Calculated properties

Calculations on the (100) surface of orthorhombic HgGeSe2 (Pmn21, #31) (7.8 Å thick) with PBEsol yield an electron affinity χ of 5.01 eV.

Calculations on a (100) surface slab of LaSbTe (ca. 9 Å thick, in the ordered crystal's own setting) with PBEsol yield an electron affinity χ of 4.22 eV.

With MS2, we obtain for an ultrathin sheet of rhombohedral Cr2Cl3Br3 (R3, #146) (1 ML) (remark: doubtful) an electron affinity χ of 4.25 eV.

With PW91, we obtain for the (10-11) surface of T2-MgAl2C2 (5.2 Å thick) an electron affinity χ of 2.21 eV.

Calculations on the (010) surface of orthorhombic In2GaSb3 (Imm2, #44) (20.3 Å thick) with PBEsol yield an electron affinity χ of 4.26 eV.

Calculations on the (11-20) surface of CuPt-ordered InGaSb2 (R3m) (9.1 Å film) with PBE yield an electron affinity χ of 3.96 eV.

With LDA, we obtain for the (100) surface of R-Nb2O5 (C2/m, #12) (19.3 Å thick) an electron affinity χ of 4.86 eV. Experiment gives Nb2O5 (phase not stated) an electron affinity of 4.25 eV.

Calculations on the (11-20) surface of rhombohedral AgInTe2 (R3m, #160) (7.0 Å thick) with WC yield an electron affinity χ of 4.60 eV.

With r2SCAN, we obtain for an ultrathin sheet of Sc4SeTeS4 (remark: doubtful) an electron affinity χ of 4.92 eV.

With SCAN, we obtain for an ultrathin sheet of hexagonal BN (P-6m2, #187) (3-layer slab) an electron affinity χ of 1.12 eV. In the lab, BN (cubic, F-43m) shows an electron affinity of -0.3 eV.

Calculations on the (100) surface of InAlO3 (C2/m) (12.6 Å film) with PBEsol yield an electron affinity χ of 4.20 eV.

Calculations on an ultrathin sheet of tetradymite-type Bi2SeTe2 (R-3m, #166) (1 ML) with r2SCAN yield an electron affinity χ of 4.47 eV.

With PBE+D4, we obtain for the (10-10) surface of wurtzite GaN (P63mc) (5.6 Å film) an electron affinity χ of 3.91 eV. In the lab, it shows an electron affinity of 4.06 eV ((10-10) face, scanning tunnelling spectroscopy in vacuum).

Calculations on an ultrathin sheet of Sb2Te3 with AM05 yield an electron affinity χ of 4.31 eV.

With LDA, we obtain for the (100) surface of Y2ScInN4 (I4/mmm) (7.2 Å film) an electron affinity χ of 3.43 eV.

With rev-vdW-DF2, we obtain for a sheet of SnPt2Se6 (C2/m) (1 layer) an electron affinity χ of 4.51 eV.

Calculations on the (110) surface of GaP (5.8 Å thick) with PBE+D3 yield an electron affinity χ of 4.78 eV. Experimentally, it has an electron affinity of 3.74 eV ((110) face, photoemission ionisation energy less the band gap).

With revPBE+D3(BJ), we obtain for the (11-20) surface of MgGeN2 (P3m1) (8.0 Å film) an electron affinity χ of 3.63 eV.

With LDA, we obtain for an ultrathin sheet of rhombohedral WSeTe (R3m, #160) (1 ML) (remark: doubtful) an electron affinity χ of 4.09 eV.

With PBEsol, we obtain for the (11-20) surface of Li4CaMgSi2 (R3m) (11.2 Å film) an electron affinity χ of 3.43 eV.

With PBE, we obtain for the (11-20) surface of trigonal TiSi3C4 (P3m1, #156) (6.3 Å thick) an electron affinity χ of 3.91 eV.

Calculations on the (11-20) surface of TlAlPAs (P3m1) (8.2 Å film) with PBEsol yield an electron affinity χ of 4.21 eV.

With PBE, we obtain for an ultrathin sheet of GaTe an electron affinity χ of 3.88 eV.

Calculations on a sheet of SnPt2S2Te3Se with LAK (remark: doubtful) yield an electron affinity χ of 4.10 eV.